According to r2SCAN, RbBiO2 (space group R-3m) has a formation energy of -1.32 eV per atom.

At the PBE level, Ca5SbAs2 (space group I4/mcm) shows a formation energy of -1.08 eV per atom.

At the r²SCAN+rVV10 level, Ag2HfCl6 (space group P-31c) shows a formation energy of -1.51 eV per atom.

At the r²SCAN+rVV10 level, Ag3SbTe3 (space group R3c) shows a formation energy of -0.05 eV per atom.

At the PBE level, Mo5CoB4 (space group P4/m) shows a formation energy of -0.40 eV per atom.

According to PBE, V3B4As2 (space group P-3m1) has a formation energy of -0.56 eV per atom.

At the r2SCAN level, Li2PbO2 (space group C2/c) shows a formation energy of -1.63 eV per atom.

At the HSEsol level, CsGeCl3 (space group Pm) shows a formation energy of -1.43 eV per atom.

At the r2SCAN level, CsBiSe2 (space group R-3m) shows a formation energy of -0.90 eV per atom.

At the PBE level, BaCeTi2O6 (space group P4/mmm) shows a formation energy of -3.13 eV per atom.

At the r²SCAN0 level, α-quartz silica shows a formation energy of -3.10 eV per atom. In experiments on it, the formation enthalpy is -910.7 kJ/mol (alpha quartz, single crystal, 298.15 K).

At the PBE level, TiNb2 (space group P4/mmm) shows a formation energy of 0.05 eV per atom.

According to r2SCAN, CaIr4Zn2Ge2 (space group Immm) has a formation energy of -0.40 eV per atom.

At the HSE06 level, Sr2Sn (space group Pnma) shows a formation energy of -0.69 eV per atom.

At the r2SCAN level, Ba2CrNpO6 (space group P4/mmm) shows a formation energy of -3.05 eV per atom.

According to r2SCAN, MnNiBi (space group P4/nmm) has a formation energy of -0.04 eV per atom.

According to PBE, TbNbO4 (space group C2/c) has a formation energy of -3.17 eV per atom.

At the r²SCAN+U level, Cs2CoCl6 (space group Fm-3m) shows a formation energy of -1.32 eV per atom.

At the r²SCAN+U+rVV10 level, V2O3(OH)2 (space group C2/m) shows a formation energy of -1.97 eV per atom.

At the r2SCAN level, NaBC2 (space group C2) shows a formation energy of -0.12 eV per atom.

At the HSE06 level, MnO2 (manganese dioxide) (space group I4/m) shows a formation energy of -1.63 eV per atom. In the lab, MnO2 (Braunstein) shows a formation enthalpy of -520 kJ/mol (298 K).

At the r²SCAN+rVV10 level, LiF·H2O (space group P2) shows a formation energy of -1.86 eV per atom.

According to r2SCAN, RbAgH2 (space group Immm) has a formation energy of -0.10 eV per atom.

According to r2SCAN, Mn3FeSe5 (space group Cm) has a formation energy of -0.68 eV per atom.

According to r2SCAN, Y2CoGe6 (space group Amm2) has a formation energy of -0.47 eV per atom.

According to r²SCAN+U, LiAg2FeF6 (space group Fm-3m) has a formation energy of -2.17 eV per atom.

At the optB86b-vdW level, YOCl (space group R-3m) shows a formation energy of -3.35 eV per atom. Experiment gives YOCl (P4/nmm) a formation enthalpy of -1005 kJ/mol (powder, 298 K, solution calorimetry in 4 N HCl).

At the HSE06 level, Tl2HfO2F2 (space group Cmmm) shows a formation energy of -2.51 eV per atom.

At the r²SCAN+rVV10 level, Y2Se3 (yttrium(III) selenide) (space group P-3m1) shows a formation energy of -2.11 eV per atom.

At the r²SCAN+rVV10 level, MgCdS2 (space group P21/c) shows a formation energy of -1.12 eV per atom.

According to r2SCAN, TaNbSi (space group Fmmm) has a formation energy of -0.62 eV per atom.

At the r2SCAN level, KBeP (space group P63/mmc) shows a formation energy of -0.56 eV per atom.